DFT results

Sr2ZrTiO6 [I4/m, #87], nitrogen replacing oxygen (6-fold site), site fraction 1/18 by PBEsol → total spin moment per cell 1 μB, largest atomic spin magnetic moment 0.500 μB
K4ZnP2 [R-3m, #166], neutral zinc vacancy defect, supercell of 28 atoms by PBEsol+D3 → total spin moment per cell 2 μB, largest atomic spin magnetic moment 0.775 μB
Na4SiGeO6 [Cm] by r2SCAN → electron band mass 0.46 m_0
La3YAl4O12 [Im-3m] by MACE-MPA-0+D3(BJ) (machine-learned potential) → ΔHf -3.55 eV/atom
HfZrO4 (HZO) [Pc, #7], (010) face, slab thickness = 10.5 Å by PBE → theoretical band-gap energy 3.97 eV
NiSi2 (nickel disilicide) [Fm-3m, #225], (111) face, slab thickness = 15.6 Å by RPBE → workfunction 4.42 eV; vs lab value: NiSi2 (Fm-3m): work function = 5.03 eV
rock-salt lanthanum phosphide [Fm-3m, #225] by WC (remark: doubtful: it includes the strain energy of another functional's geometry) → ΔHf -1.57 eV/atom; vs lab value: formation enthalpy = -72.2 kcal/mol (NaCl type)
TaSSe [P6_3mc, #186], freestanding sheet, N = 2 layers by optB86b-vdW (remark: doubtful) → workfunction 5.66 eV
TaW2MoSe8 [Pmm2, #25] by GFN1-xTB (tight binding) → electronic DOS in a window of about ±0.4 eV centered on the Fermi energy 0.389 states/eV per atom
GaTa4Se8 [F-43m], neutral Ga-on-Se antisite (3-fold site), 26-atom cell by PBEsol → mean outward displacement of first-shell atoms from the defect site -0.183 Å, maximum host-atom displacement 0.226 Å
Ge4Si [I-4m2], P substituting for Si, 1 in 6 by PBEsol → substitutional energy 0.51 eV
MgCd2S2Se [P3m1, #156] by optB88-vdW → theoretical maximum gap around the Fermi energy 0.997 eV, theoretical E_LUMO − E_HOMO 0.997 eV
monoclinic KO3Cl(010), slab thickness = 8.4 Å by PBEsol → theoretical band-gap energy 5.09 eV; vs lab value: bulk KO3Cl (P21/m): band gap = 8.0 eV (reflection and photoemission yield spectra)
Pt8GeSi3 [P2/m, #10] by PBEsol → unit cell dimension a 4.102 Å, cell length b 5.572 Å, lattice constant c 8.202 Å
GaAl4P3As2 [R3m, #160] by PET-OMAD-S (machine-learned potential) → G_VRH 40.10 GPa, modulus of elasticity (Hill average) 102.3 GPa, single-crystal elastic constant C11 138.4 GPa, single-crystal elastic constant C12 50.34 GPa, single-crystal elastic constant C13 40.17 GPa, single-crystal elastic constant C33 145.4 GPa
zinc-blende SiGe(110) [F-43m, #216], 15.9 Å thick hydrogen-passivated film by PBE0@PBE → E_vac − E_CBM 3.00 eV
RbKH2 [R-3m, #166] by r2SCAN (remark: doubtful: it includes the strain energy of another functional's geometry) → ΔHf -0.27 eV/atom
α-strontium by SevenNet-l3i5 (machine-learned potential) → incompressibility 10 GPa; vs lab value: bulk modulus = 12.1 GPa
Cs2Te (cesium telluride) [Pnma, #62], (110) face, slab thickness = 9.7 Å by PBEsol → VBM depth below vacuum 3.09 eV; vs lab value: Cs2Te (Pnma): ionisation energy = 3.5 eV (photoemission threshold, Eg + Ea)
TiGeO4(010) [Cmmm, #65], slab thickness = 12.9 Å by r2SCAN → VBM depth below vacuum 8.17 eV
Al3GaTeSeS2, sheet by PBEsol (remark: doubtful) → E_vac − E_CBM 3.91 eV
NbMo(100) [P2/m, #10], slab thickness = 3.7 Å by PBEsol → average nearest-neighbor distance 2.442 Å, distance between the top and bottom atomic planes of the slab 2.334 Å, minimum nearest-neighbour distance 2.291 Å
Ag6SnSb [Pmm2, #25], neutral antimony on the silver site (site 3 of 4), supercell of 32 atoms by PBE → mean outward displacement of first-shell atoms from the defect site 0.080 Å, maximum host-atom displacement 0.221 Å
GaAl2As3(100) [Imm2, #44], slab thickness = 4.1 Å by PBE+D3(BJ) (remark: doubtful: it includes the strain energy of another functional's geometry) → specific surface energy 0.75 J m⁻²